First-principles data

[MACE-MPA-0 (machine-learned potential)] C40 TaGe₂: mean atomic volume = 16.2 A^3/atom; vs measured: volume 15.79 Å³/atom (diffraction)
[DFT (LDA)] 2H-WTe₂, 2D form, 4-layer stack: cleaving energy = 0.36 J/m^2
[HSE06@PBE] Sb₂Se₃ (Pnma, No. 62), 2D form, number of layers: 1: E_vac − E_CBM = 4.12 eV; vs measured: Sb2Se3 (Pnma): electron affinity 4.15 eV
[BLYP+D3(BJ)] zinc cadmium oxide Zn₂CdO₃ (Cmc2₁, No. 36), (1 0 0) facet, 10.2 Å thick: calculated direct band gap = 1.097 eV
[DFT-PBE] tetragonal BaO₂, chlorine substituting for oxygen, Cl doping level: 6.25%: average distance from the dopant atom to the nearest neighboring atom = 3.082 Å, change in cell volume per atom = 18.67 %
[HSE06@PBE] (101̄1)-oriented alpha-Al₂O₃ surface (R3̄c, No. 167), 4.0 Å thick: calculated direct band gap = 5.338 eV; vs measured: bulk Al2O3 (α, R-3c): band gap 8.8 eV (300 K)
[r²SCAN+rVV10] hafnium niobium sulfide HfNbS₄ (P3̄m1, No. 164), tantalum substituting for niobium, substituted fraction x = 1/4: energy of substitution = -0.02 eV
[DFT-PBEsol] LaYO3 (C2/m), (010) surface, 3.8 Å film: average nearest-neighbor distance ⟨d_NN⟩ = 2.183 Å, distance between the top and bottom atomic planes of the slab = 2.503 Å, shortest nearest-neighbor distance = 2.094 Å